Calculated properties

Formula & Symmetry & System & Functional & Remark & Result & measured \\
\hline
ZrSnO4 & Pc & - & DFT (PBE) & - & energy of formation -2.51 eV per atom & - \\
Pb$_2$ZrTiO$_6$ & R3m & under biaxial strain of +1.6% in the (0001) plane & DFT (PBEsol) & doubtful & mean electron mass 1.35 electron masses & - \\
L10 NiFe & P4/mmm & uniaxial strain ε = +1% along [100] & DFT (PBE) & - & density of states within about 0.2 eV of the Fermi level 0.641 states/eV per atom; mean Fermi velocity 4.494 10⁵ m/s; spin polarisation near the Fermi level -48.44 %; largest spin moment on one atom 2.656 μB; energy relative to the unstrained cell 1.016 meV/atom; uniaxial stress, positive in tension 2.924 GPa & unstrained Fe0.5Ni0.5 (alloy, Fm-3m): ordered moment = 2.6 μB (for Fe, neutron diffraction and magnetometry) \\
CoAs$_2$ & Pa-3 & - & DFT (PBE) & - & volume 16.0 Å³ per atom & CoAs2 (P21/c): volume = 15.42 Å³/atom (diffraction) \\